Computed values

Within r2SCAN, Pd₃BBi (Pm3̄m, #221) is found to have a N(E_F) of 0.46 per eV per atom.
HfZrInC (R3m) was studied in r2SCAN, where its 450 nm reflectance equals 43 %, its 550 nm reflectance equals 44 %, its 633 nm reflectance equals 46 % and its 650 nm reflectance equals 47 %.
Within r2SCAN, Ti₃V₃Pt₂ (R32, #155) is found to have a bulk resistivity times mean free path along the axis where the product is largest of 23.5 ×10⁻¹⁶ Ω m².
SrCaAu₄Sn₂ (R3̄m, #166) was studied in r2SCAN, where its σ_abs/V for a small spherical nanoparticle in water at λ = 400–700 nm equals 25 μm²/μm³ and its σ_abs/V for a small spherical nanoparticle in water at λ = 700–1350 nm equals 2.9 μm²/μm³.
weberite-type Pr₃NbO₇ was studied in r2SCAN, where its Pugh's ductility index (B/G) equals 1.78, its longitudinal acoustic velocity equals 6.06 km/s, its transverse wave speed c_T equals 3.44 km/s, its mean sound velocity v_m equals 3.82 km/s, its characteristic Debye temperature Θ equals 465 K and its amorphous limit of the lattice thermal conductivity equals 1.2 W/(m K).
Within r2SCAN, ordered HfIn₀.₅Al₀.₅ (P4/mmm, #123) is found to have a plasma frequency of 4.86 eV, a √⟨v_F²⟩ of 5.12 ×10⁵ m/s, a ρ_0λ product of 11.6 ×10⁻¹⁶ Ω m², a smallest intraband plasma frequency of 2.94 eV, an ω_p,max of 5.58 eV and a ρ × λ (best axis) of 8.71 ×10⁻¹⁶ Ω m².
YCoRuSi₂ (I4̄m2, #119) was studied in r2SCAN, where its shortest Co–Si bond length equals 2.32 Å, its shortest Ru–Si bond length equals 2.32 Å and its shortest Y–Si bond length equals 3.10 Å.
spinel magnesium indium oxide (Fd3̄m, #227) was studied in r2SCAN, where its Pugh's ductility index (B/G) equals 2.27, its longitudinal acoustic velocity equals 6.30 km/s, its transverse wave speed c_T equals 3.32 km/s, its mean sound velocity v_m equals 3.71 km/s, its characteristic Debye temperature Θ equals 473 K and its amorphous limit of the lattice thermal conductivity equals 1.3 W/(m K).
barium indate (P4/mmm, #123) was studied in HSE06, where its calculated minimum direct band gap equals 2.31 eV and its calculated electronic band gap E_g with SOC included equals 1.45 eV. Experiment gives Ba2In2O5 (Ima2) an optical gap of 2.94 eV (at an unstated temperature, by diffuse reflectance spectroscopy, on a polycrystal).
BaAlPaO₅ (C2/c, #15) was studied in r2SCAN shifted to the HSE06 gap, where its refractive index n (λ → ∞) equals 1.83, its high-frequency dielectric constant equals 3.33, its n(589 nm) equals 1.85, its optical birefringence (λ → ∞) equals 0.036, its Δn(589 nm) equals 0.038 and its V-number equals 45.
Tb₃NTe₃ (P2₁/c, #14) was studied in r2SCAN+rVV10 shifted to the HSE06 gap, where its refractive index n_b at 589 nm equals 3.24, its principal refractive index at 589 nm (axis inclined 5° to c) equals 3.50 and its refractive index (589 nm, nearly ⊥ bc plane) equals 3.82.
LaYAg₄ (Cmmm, #65) was studied in r2SCAN, where its C11 equals 121 GPa, its C12 equals 62.8 GPa, its C13 equals 23.8 GPa, its C22 equals 112 GPa, its C23 equals 65.9 GPa and its C33 equals 121 GPa.